First-principles data

rhombohedral Al₆GaPAs₆ (R3m, no. 160), Alᵢ (q = 0) center, 42-atom supercell, referenced to the pure elements / DFT-r2SCAN / energy of formation 3.34 eV
trigonal Co₂IrTi₃ (101̄0) (P3̄m1, no. 164), d_slab = 7.3 Å / DFT-PBEsol / near-Fermi-level density of states (DOS, window half-width ≈ 0.2 eV) 0.806 states/eV per atom / spin polarization P close to the Fermi level 2.72 %
rhombohedral GaZnPdSr (R3m, no. 160), Pd(Ga) (q = 0) center, 32-atom supercell, referenced to the pure elements / MACE-MPA-0 (machine-learned potential) / energy of formation -0.25 eV
orthorhombic HgKC2N2I (Cmcm, no. 63), substitutional Rb on the K site, 1 in 6 / PET-MAD-S 1.6 (machine-learned potential) / substitution energy E_sub -0.07 eV
orthorhombic Sn₇MgO₈ (Amm2, no. 38) / SevenNet-0+D3(BJ) (machine-learned potential) / cell volume per atom 17.2 Å³/atom
trigonal Au₂MgSrGe₂ (112̄0) (P3̄m1, no. 164), d_slab = 11.1 Å / DFT (LDA) / WF 4.11 eV
orthorhombic CuNaF₃ (001) (Pnma, no. 62), d_slab = 8.1 Å / HSE12s (remark: doubtful: it includes the strain energy of another functional's geometry) / surface energy 0.35 J/m2
delta′-NbN (P6₃/mmc, no. 194) / AM05 / near-Fermi-level density of states (DOS, window half-width ≈ 0.4 eV) 0.222 states/eV per atom
rhombohedral TlCaTeI (R3m, no. 160), atomically thin sheet, layer number N = 1 / r2SCAN+rVV10 / average nearest-neighbour interatomic distance 3.157 Å / thickness between the outermost atoms 5.487 Å / cell length a 4.476 Å
trigonal HgCdSSe (112̄0) (P3m1, no. 156), d_slab = 10.6 Å / DFT-HSE06 / theoretical energy band gap 1.80 eV
monoclinic Ga₂TeS (C2/m, no. 12), atomically thin sheet, 2-layer-thick film / MGGAC / electron affinity 3.93 eV
lonsdaleite Ge, Pb(Ge) center, 1-in-48 replacement / GFN1-xTB (tight binding) / theoretical E_LUMO − E_HOMO 0.021 eV
monoclinic ZnCd₂Te₃ (C2, no. 5) / DFT-PBEsol / ΔE_f -0.38 eV atom⁻¹
rhombohedral KHS (112̄0) (R3m, no. 160), d_slab = 7.4 Å / mBEEF / VBM depth below vacuum 5.13 eV
tetragonal CuNi₂Zr (I4/mmm, no. 139) / DFT (LDA) / near-Fermi-level density of states (DOS, window half-width ≈ 0.2 eV) 0.428 states/eV per atom / mean magnitude of the group velocity on the Fermi surface 4.318 10⁵ m/s
tetragonal Al₄InRh₅ (101) (P4/mmm, no. 123), d_slab = 8.7 Å / vdW-DF3-opt2 / near-Fermi-level density of states (DOS, window half-width ≈ 0.2 eV) 0.410 states/eV per atom
cubic AlCuNiIr (F4̄3m, no. 216) / DFT-PBEsol / lowest zone-center optical phonon frequency (negative if imaginary) 169.7 cm⁻¹
hexagonal InSc₂Se (P6₃/mmc, no. 194) / r2SCAN+rVV10 / near-Fermi-level density of states (DOS, window half-width ≈ 0.4 eV) 0.555 states/eV per atom
trigonal ZnBeMgTe₃ (112̄0) (P3m1, no. 156), d_slab = 8.5 Å / DFT-HSE06 / electron affinity 2.94 eV
beta-Mo₂HfO₈ / DFT-HSE06 / theoretical energy band gap 4.40 eV
tetragonal ZrCs₂Br₅I (I4mm, no. 107), Rb(Cs) center, 1-in-8 replacement / DFT-HSE06 / theoretical largest energy gap near the Fermi level 3.333 eV / theoretical E_LUMO − E_HOMO 3.333 eV
Cd5Se3Te2 (I-4m2), (100) surface, 4.4 Å film / DFT-PBEsol / VBM depth below vacuum 5.45 eV
Al3SbAs2 (Cmcm) / DFT-PBEsol / polycrystalline longitudinal sound velocity 4.929 km/s / polycrystalline transverse sound velocity 2.491 km/s / Debye temperature from elastic constants 307.6 K
rhombohedral Bi₂AuK₅ (R3̄m, no. 166), Au(Bi) (q = 0) center, 32-atom simulation cell / DFT-r2SCAN / greatest distance moved by any host atom 0.213 Å
tetragonal NiK₂Cl₄ (001) (I4/mmm, no. 139), d_slab = 15.0 Å / DFT-r2SCAN / VBM depth below vacuum 5.44 eV
monoclinic AlIn₅As₂P₂Sb₂ (Pm, no. 6) / DFT-r2SCAN / avg. distance from P to its 4 NNs 2.591 Å / avg. distance from As to its 4 NNs 2.639 Å
orthorhombic Mg₂SiO₄ (Cmc2₁, no. 36), Re(Si) center, 1-in-6 replacement / DFT-HSE06 / theoretical largest energy gap near the Fermi level 2.475 eV / theoretical E_LUMO − E_HOMO 2.475 eV / total spin moment per cell 3 μ_B / maximum site-projected spin moment 1.679 μ_B [measured: undoped Mg2SiO4 (forsterite, olivine, Pnma): band gap 8.8 eV (approximate)]
AcBr2I (Cmcm), (110) surface, 8.9 Å film / HISS / theoretical lowest direct bandgap 4.293 eV
InGaAlP3 (Cc), neutral Al vacancy, 36-atom cell / DFT-r2SCAN / total spin moment per cell 1 μ_B / maximum site-projected spin moment 0.315 μ_B
monoclinic K₃HSe₂O₈ (C2/m, no. 12) / DFT-HSE06 / cell volume per atom 16.3 Å³/atom [measured: K3HSe2O8 (C2/c): volume 15.53 Å³/atom (diffraction)]
orthorhombic BiInAg (Immm, no. 71) / r2SCAN+SOC / theoretical energy band gap 0.00 eV
Y8CSe3S4 (R-3m), La substituting for Y (next to 3 S and 3 Se), 1 in 16 / DFT-r2SCAN / substitution energy E_sub -0.06 eV